Q: What does r²SCAN give for body-centered cubic Nb?
A: The cell volume per atom is 18.0 Å³ per atom.
Measurements on it find a volume of 18.07 Å³/atom (diffraction).

Q: What does PW91 give for the BaSi2(11-20) surface (space group P6/mmm, no. 191) (d_slab = 10.3 Å) (remark: doubtful: it includes the strain energy of another functional's geometry)?
A: The surface energy σ is 0.26 J/m^2.

Task: estimate the PBE+D3(BJ) result for a sheet of BiSbSeTe2 (space group C2/m) (2 layers).
Answer: calculated band gap 0.41 eV

Q: What does TPSS give for the AsIn3PSb(010) surface (space group Imm2, no. 44) (d_slab = 4.4 Å)?
A: The calculated minimum direct energy gap is 1.095 eV.